First-principles data

At the DFT (r2SCAN) level, cubic MoIn4 (space group Im-3m, #229) shows an atomic volume of 25.7 A^3/atom.
At the DFT (PBEsol) level, monoclinic SrMgZn2Ge2 (space group C2/m, #12) shows an atomic volume of 20.2 A^3/atom.
According to DFT (r2SCAN), cubic MgZn3Te4 (space group P-43m, #215) has an atomic volume of 29.8 A^3/atom.
According to optB88-vdW, rhombohedral Ti2CoAl3 (space group R-3m, #166) (at p = 4 GPa) has an atomic volume of 14.3 A^3/atom.
According to DFT (r2SCAN), monoclinic BaCaB2O5 (space group C2, #5) has an atomic volume of 13.5 A^3/atom.
According to DFT (r2SCAN), hexagonal AgZr3 (space group P-6m2, #187) has an atomic volume of 21.9 A^3/atom. Experimentally, AgZr3 (P4/mmm) has a volume of 20.78 Å³/atom (diffraction).
At the DFT (PBEsol) level, NbFeP (space group F-43m) shows an atomic volume of 13.9 A^3/atom.
At the DFT (PBEsol) level, tetragonal KCuH2 (space group I-42d, #122) shows an atomic volume of 13.1 A^3/atom.
According to DFT (r2SCAN), TiF3 (space group Pm-3m) has an atomic volume of 15.0 A^3/atom. Experiment gives TiF3 (R-3c) a volume of 14.53 Å³/atom (diffraction).
At the PET-OMat-S (machine-learned potential) level, cubic CoS (space group F-43m, #216) shows an atomic volume of 15.3 A^3/atom. Measurements on CoS (P63/mmc) find a volume of 12.66 Å³/atom (diffraction).
According to MS2, trigonal CsNaCdS2 (space group P3m1, #156) has an atomic volume of 28.5 A^3/atom.
At the PET-OMat-S (machine-learned potential) level, tetragonal B2PAs (space group P-4m2, #115) (at p = 16 GPa) shows an atomic volume of 11.7 A^3/atom.
At the DFT-LDA level, SrLaAuGa (space group F-43m) shows an atomic volume of 25.5 A^3/atom.
According to MACE-MPA-0+D3(BJ) (machine-learned potential), monoclinic ScAs3Se4Te2 (space group Cm, #8) has an atomic volume of 25.6 A^3/atom.
According to MACE-MPA-0 (machine-learned potential), orthorhombic Ta2NbV3Mn6 (space group Cmmm, #65) has an atomic volume of 13.2 A^3/atom.
At the DFT (r2SCAN) level, ZrSe2 (space group P21/m) shows an atomic volume of 23.6 A^3/atom.
At the hybrid DFT (HSE06) level, orthorhombic Ni6BiSb (space group Cmmm, #65) (remark: doubtful: it relaxed to a cell whose proportions differ from the given one's by over 8%) shows an atomic volume of 13.0 A^3/atom.
At the hybrid DFT (HSE06) level, Be5Cu (space group F-43m) shows an atomic volume of 8.5 A^3/atom.
At the PET-OMAD-S+D3(BJ) (machine-learned potential) level, trigonal Cd5PbS4Se2 (space group P3m1, #156) shows an atomic volume of 26.5 A^3/atom.
According to MACE-MPA-0 (machine-learned potential), hexagonal LaPdSn (space group P-6m2, #187) has an atomic volume of 25.5 A^3/atom.
According to DFT (r2SCAN), MnFe2Si (space group Fm-3m) (+1.6% biaxial strain in the (110) plane) (remark: doubtful) has an atomic volume of 11.1 A^3/atom. In the lab, unstrained MnFe2Si (Fm-3m) shows a volume of 10.92 Å³/atom (diffraction).
According to PET-OMat-S (machine-learned potential), BaInSnH (space group P3m1) has an atomic volume of 27.1 A^3/atom.
At the PBEsol+D3(BJ)+U level, orthorhombic RbCd3ZnPAs2 (space group Pmm2, #25) shows an atomic volume of 22.8 A^3/atom.
According to DFT-LDA, Ag6InSn (space group P-6m2) has an atomic volume of 17.3 A^3/atom.
According to DFT (r2SCAN), tetragonal RbLiZnS2 (space group I-4m2, #119) has an atomic volume of 21.6 A^3/atom.
At the r²SCAN+D3(BJ) level, trigonal SiBiS3 (space group P-31m, #162) shows an atomic volume of 24.4 A^3/atom.
According to DFT (r2SCAN), orthorhombic Ga2S2Se (space group Imm2, #44) has an atomic volume of 22.9 A^3/atom.
According to r²SCAN+D3(BJ), 1T-SnS2 (uniaxial strain ∥ [1-100]: -3%) has an atomic volume of 22.6 A^3/atom.
According to SCAN, orthorhombic Ca2PtP (space group Amm2, #38) has an atomic volume of 22.8 A^3/atom.
According to DFT (PBEsol), rhombohedral Mg2Zn3Se4Te (space group R3m, #160) has an atomic volume of 25.0 A^3/atom.
At the PET-MAD-S 1.6 (machine-learned potential) level, AgAu5TaNbS8 (space group P-4m2) shows an atomic volume of 25.9 A^3/atom.
According to PET-OMat-S (machine-learned potential), tetragonal SrRuCuSi2 (space group I-4m2, #119) has an atomic volume of 17.9 A^3/atom.